DFT results

vdW-DF2 gives PrAs (Fm-3m) a volume of 30 Å3/atom. Experiment gives it a volume of 26.96 Å³/atom (diffraction).
BEEF-vdW gives V6O13 (C2/m) a volume of 12 Å3/atom. When V6O13 (C2/m) is measured, the volume is 11.49 Å³/atom (diffraction).
r2SCAN gives berndtite (SnS2) (P-3m1) (remark: the highest of several in any direction) an ω_LO(q → 0) of 357 cm⁻¹.
r2SCAN+rVV10 predicts that sphene (CaTiSiO5) (C2/c) has a cohesive energy (E_c) of 6.65 eV atom⁻¹.
vdW-DF2 predicts that Pb4Ga4GeS12 (P-421c) has a volume of 27 Å3/atom. Experiment gives it a volume of 23.43 Å³/atom (293 K, diffraction).
r2SCAN+D3 predicts that Nd2Ti2O7 (P21) has a cell parameter a of 7.659 angstrom, a lattice constant b of 5.470 angstrom, a lattice parameter c of 13.038 angstrom and an angle β between lattice vectors a and c of 98.52 deg. When it is measured, a = 7.675, b = 5.466, c = 13.005 Å (monoclinic layered perovskite, ceramic, X-ray diffraction, on the paper's own axes).
vdW-DF3-opt2 gives TmNi2B2C (I4/mmm) a longitudinal sound speed c_l of 5.96 km s⁻¹, a transverse sound velocity v_t of 3.01 km s⁻¹ and a Debye temperature θ_D of 453 K. As measured, TmNi2B2C (phase not stated) has a Debye temperature of 320 K (1.5 to 400 K, calorimetric, specific heat).
r2SCAN0 gives orthorhombic KClO4 (remark: of the electrons alone, at long wavelengths) a refractive index n of 1.45 and an optical anisotropy Δn of 0.00310. Experiment gives it a refractive index of 1.4737 (orthorhombic).